Computed values

Q: What does BEEF-vdW give for SrNiGaGe2 (I4mm)?
A: The E_form is -0.4 eV per atom.

Task: estimate the DFT (PBEsol) result for Pd₂AuCu₂ (C2/m).
Answer: E_form -0.1 eV per atom

Task: estimate the HSE06 hybrid DFT result for CaPdO₃ (P6₃mc).
Answer: E_form -1.3 eV per atom

Q: What does DFT (PBEsol) give for TiAlSi (P3₂12)?
A: The E_form is -0.4 eV per atom.

Q: What does PBEsol+D3 give for ZnBeSi₂As₄ (I-4)?
A: The E_form is -0.2 eV per atom.

Task: estimate the PET-OMat-S (machine-learned potential) result for Zr₂Ru₃Si (R-3m).
Answer: E_form -0.6 eV per atom

Q: What does r2SCAN+rVV10 give for Ni₄AuCuSn₂ (Amm2)?
A: The E_form is -0.1 eV per atom.

Q: What does DFT (PBEsol) give for ScCuAg₂ (P4mm)?
A: The E_form is -0.1 eV per atom.

Q: What does HSE06 hybrid DFT give for SrMoAsO₆ (P312)?
A: The E_form is -2.0 eV per atom.

Q: What does DFT (PBEsol) give for As₄O₇ (P-1)?
A: The E_form is -1.2 eV per atom.

Task: estimate the WC result for SrO (P6₃/mmc) (starting from the wurtzite structure).
Answer: E_form -2.9 eV per atom
In the lab, SrO (Fm-3m) shows a formation enthalpy of -592 kJ/mol (298 K, Kubaschewski thermochemical tables).

Task: estimate the DFT-LDA result for Ba₂PtZnN (P4/mmm) (remark: doubtful: it includes the strain energy of another functional's geometry).
Answer: E_form -0.5 eV per atom